First-principles data

Calculations on CsY2TlS4 in P-6m2 with GGA-PBEsol yield a mean electron effective mass of 0.73 m_e.
With GGA-PBEsol, we obtain for monoclinic V2CuSe4 in C2/m a formation energy of -0.61 eV/atom.
Calculations on L12 ZrPt3 in Pm-3m with HSE yield a density of states within about 0.2 eV of the Fermi level of 0.097 states/eV per atom.
With GGA-PBEsol, we obtain for Fe5GaAl2 in P42/mmc a volume of 11.2 Å³/atom.
Calculations on tetragonal NiPdYBaO5 in P4mm (at 7.5 GPa) with PBEsol+DMFT yield a computed band gap of 0.00 eV.
With MACE-MPA-0 (machine-learned potential), we obtain for orthorhombic Bi4AuPd5 in Immm a lowest optical phonon at the zone centre (negative if imaginary) of 13.29 cm⁻¹.
With PBEsol+DMFT, we obtain for trigonal Ga2NiRh3 in P-3m1 a largest lasting moment of a d shell in the paramagnet of 0.585 μB, a largest instantaneous moment of a d shell of 1.190 μB and a mass enhancement of the quasiparticles of 1.837.
With GGA-PBEsol, we obtain for K2S3 in Cmc21 (+2.4% uniaxial strain along [100]) (remark: without LO-TO splitting) a highest zone-center phonon frequency of 449 cm-1.
As measured, CaAgAs (P-62m) has a volume of 21.32 Å³/atom (diffraction). Calculations on CaAgAs in P63mc with r²SCAN yield a volume of 22.2 Å³/atom.
Calculations on SNF in P-421c (at 3 GPa) with evGW0@r²SCAN yield an onset of strong absorption (10 per μm) of 6.684 eV, a reflectance at 589 nm of 8.740 %, a refractive index at 589 nm of 1.839, an extinction coefficient at 589 nm of 0.000, a refractive index at 193 nm of 2.402 and an extinction coefficient at 193 nm of 0.051.
When MoCaO4 (I41/a) is measured, the formation enthalpy is -1544.6 kJ/mol (298 K). Calculations on scheelite-type MoCaO4 in I41/a with rMS-RPBEl (remark: doubtful: it includes the strain energy of another functional's geometry) yield a formation energy of -2.39 eV/atom.
Calculations on rhombohedral BiIn2Au in R3m with LDA (remark: doubtful: it includes the strain energy of another functional's geometry) yield a formation energy of -0.07 eV/atom.
With LDA, we obtain for orthorhombic SeOF2 in Pca21 a formation energy of -1.38 eV/atom.
When WSe2 (P63/mmc) at ambient pressure is measured, the smallest direct gap is 1.62 eV (300 K, piezoreflectance). With GW (G0W0 from PBEsol), we obtain for hexagonal WSe2 in P-6m2 (at 8 GPa) a computed smallest direct gap of 2.404 eV.
In the lab, unstrained Tl2SnCl6 (Fm-3m) shows a volume of 27.53 Å³/atom (diffraction). Calculations on Tl2SnCl6 in Fm-3m (+0.75% biaxial strain in the (001) plane) with GGA-PBEsol yield a volume of 26.9 Å³/atom.
With GGA-PBEsol, we obtain for monoclinic SnAg2SbBi2 in Cm (remark: without LO-TO splitting) a highest zone-center phonon frequency of 123 cm-1.
With PBEsol+SOC, we obtain for tetragonal IrPd6Fe in P4/mmm a computed band gap of 0.00 eV.
With HSE, we obtain for monoclinic Al5Ni3IrRu in Cm a formation energy of -0.65 eV/atom.
With AM05, we obtain for cubic Cu4IrTa in F-43m a formation energy of -0.16 eV/atom.
Calculations on tetragonal Ni6Pd2CoFe3 in P4mm (+1.5% biaxial strain in the (110) plane, other dimensions held) with GGA-PBEsol yield a net magnetic moment of 1.24 μB/atom.
With PET-MAD-S 1.6 (machine-learned potential), we obtain for orthorhombic Zn2Cd3S4Se in Imm2 (remark: without LO-TO splitting) a highest zone-center phonon frequency of 283 cm-1.
With LDA, we obtain for trigonal RuNaS2 in P-3m1 (remark: without LO-TO splitting) a highest zone-center phonon frequency of 323 cm-1.
Calculations on MoSi2-type PdTi2 (+1% uniaxial strain along [001]) with GGA-PBEsol yield a density of states within about 0.2 eV of the Fermi level of 0.635 states/eV per atom, a mean Fermi velocity of 4.162 10⁵ m/s, an energy relative to the unstrained cell of 0.371 meV/atom and a uniaxial stress, positive in tension of 0.814 GPa.
With r²SCAN, we obtain for rhombohedral RhKS2 in R3m an elastic constant C13 of 39.73 GPa, an elastic constant C33 of 104.2 GPa, an elastic constant C44 of 32.40 GPa, a Poisson's ratio (Hill average) of 0.274, a longitudinal speed of sound in a polycrystal of 5.367 km/s and a transverse speed of sound in a polycrystal of 2.995 km/s.